Calculated properties

According to HSE, orthorhombic yttrium zirconium scandium phosphide Y2ZrScP2 (space group Immm, No. 71) has a calculated band gap E_g of 0.00 eV. At the PET-MAD-S 1.6 (machine-learned potential) level, orthorhombic lanthanum silver gold silicide La2Ag3AuSi4 (space group C222, No. 21) (P = 1.5 GPa) (remark: without LO-TO splitting) shows a highest phonon wavenumber at q = 0 (without LO–TO splitting) of 407 cm^-1. At the PET-MAD-S 1.6 (machine-learned potential) level, VNbRh6 (space group P4/mmm) shows a Hill shear modulus of 133.7 GPa, a Young's modulus E in the Hill approximation of 337.5 GPa, a C11 of 434.1 GPa, a C12 of 102.1 GPa, a C13 of 173.1 GPa and a C33 of 361.6 GPa. According to DFT-LDA, stannite Cu2CdSnS4 (space group I-42m) (at 6 GPa) (remark: without LO-TO splitting) has a highest phonon wavenumber at q = 0 (without LO–TO splitting) of 378 cm^-1. At the r²SCAN level, tetragonal EuAgSeF (space group P4/nmm, No. 129) (uniaxial strain ∥ [110]: +1%) shows a DOS near E_F (about ±0.2 eV) of 2.318 states/eV per atom, an electron spin polarization in an energy window around E_F of 99.29 %, a maximum local spin moment of 6.804 μ_B, an E_strain of 0.430 meV/atom and a tension-positive uniaxial stress of 0.688 GPa. At the r²SCAN level, Cu6SnWS8 (space group F-43m) shows a ΔE_f of -0.51 eV atom⁻¹. At the optPBE-vdW level, monoclinic rubidium potassium sodium bromide RbK2NaBr4 (space group P2/m, No. 10) (+1.5% equibiaxial strain in (001)) shows an E_strain of 0.903 meV/atom and a mean in-plane stress σ_∥ (positive = tensile) of 0.316 GPa. At the BLYP level, triclinic RbCdSbBr3Cl3 (space group P1, No. 1) (uniaxial strain ∥ [100]: +0.8%) shows an E_strain of 0.179 meV/atom and a tension-positive uniaxial stress of 0.109 GPa. At the N12 level, orthorhombic indium vanadium oxide InVO4 (space group Cmcm, No. 63) shows a volume of 13.6 A^3/atom. Experimentally, it has a volume of 13.53 Å³/atom (diffraction). At the rev-vdW-DF2 level, Ta2B (space group R3m) shows a DOS near E_F (about ±0.2 eV) of 0.614 states/eV per atom. At the PET-OMat-S (machine-learned potential) level, WRh (space group Pmma) shows a volume of 14.9 A^3/atom. At the GGA-PBEsol level, trigonal cadmium mercury zinc selenide CdHgZn2Se4 (space group P3m1, No. 156) (remark: doubtful) shows a c-axis phonon thermal conductivity κ_ph at T = 300 K of 0.976 W/m·K. At the GGA-PBEsol level, Ca2V2O7 (space group C2/m) shows a compression modulus of 78 GPa. According to r²SCAN, cubic calcium indium oxide Ca3InO (space group Pm-3m, No. 221) (remark: without LO-TO splitting) has a highest phonon wavenumber at q = 0 (without LO–TO splitting) of 280 cm^-1. According to HSE, Cu2ZnIn2Se3S2 (space group Cm) has a CBM effective mass of 0.12 m_e. According to HSE06+BSE, cubic BaZrO3 has a refractive index n at 589 nm with electron-hole interaction of 2.259.